Calculated properties

formula  space group  system  experiment  theory  remark  work function Φ [eV]
ScAu2(1 0 0) slab  I4/mmm  7.0 Å thick film  -  PBEsol  -  3.90
HfSi2  Fddd  (100) surface, 3.8 Å film  HfSi2 (Cmcm): work function = 4.51 eV (298 K)  PBEsol  -  3.75
SrCuO2(0 0 1) slab  Cmcm  6.0 Å thick film  -  PBE  -  3.43
nickeline (NiAs)  -  (11-20)-oriented surface, 9.1 Å thick film  -  PBE  -  4.85
dhcp Co(0001) slab  -  13.9 Å thick film  Co (hcp, P63/mmc): work function = 5.1 eV ((0001) face, 300 K, photoemission)  LDA  -  5.38
β-Sn(1 0 0) slab  -  11.7 Å thick film  work function = 4.4 eV ((100) face)  PBEsol  -  4.08
rutile VO2(1 0 0) slab  -  11.3 Å thick film  VO2 (P21/c): work function = 4.81 eV  PBE  -  5.73
AgCoGaO3(1 0 0) slab  Pmn2_1  4.0 Å thick film  -  r2SCAN+rVV10  -  4.18
Sb2SeTe2  -  substitutional As on the Te site (AsTe) (6-fold site) in a sheet, with 25% arsenic  -  PBEsol  doubtful  5.36
PbZrS2F2  -  neutral Zr-on-Pb antisite in a sheet, 24-atom cell  -  PBEsol  doubtful  5.01
GeSb2Se4  -  sheet, under +2.4% of biaxial strain in its plane  -  LDA  -  5.73
Si5C2Ge3(1 0 0) slab  I-4m2  5.4 Å thick film  -  PBEsol  -  4.92
half-Heusler ScAuSn  F-43m  (110) surface, 11.5 Å film  -  r2SCAN  -  4.22
bcc In(1 1 0) slab  -  21.5 Å thick film  In (phase not stated): work function = 4.12 eV (polycrystal or average over low-index faces)  PBE  -  3.84
Te(0001) slab  P3_121  8.0 Å thick film  Te (P3121): work function = 4.7 eV (contact potential)  HSE06  -  4.85
PdTe2(1 1 1) slab  Pa-3  11.4 Å thick film  -  PBEsol  -  5.02